- tantalum vanadium carbide (TaV5C4) (P4/m, #83): SevenNet-l3i5 (machine-learned potential) cell volume per atom 9.9 Å³ per atom
- SbO2IF8 (P21/c), at 8 GPa: rVV10 cell volume per atom 11.5 Å³ per atom [experiment: SbO2IF8 (P21/c) at ambient pressure: volume 14.60 Å³/atom (diffraction)]
- Sn3Ge12Si (P3m1): r²SCAN cell volume per atom 24.8 Å³ per atom
- intermetallic NbCo6Ni5 (Cmmm, #65): PBEsol cell volume per atom 11.0 Å³ per atom
- intermetallic MgRh4Al3 (Cmmm, #65), biaxial ε∥ = +1.5%, (001) plane: PET-OMAD-S (machine-learned potential) cell volume per atom 13.7 Å³ per atom
- intermetallic Hf3Mn2Pd (P4/mmm, #123), biaxial ε∥ = -2%, (110) plane: PBEsol cell volume per atom 15.7 Å³ per atom
- As3Ga7N2P2 (Cm, #8): HSE06 cell volume per atom 18.3 Å³ per atom
- Ta3NbO10 (Cm), at 8 GPa: PBEsol cell volume per atom 12.5 Å³ per atom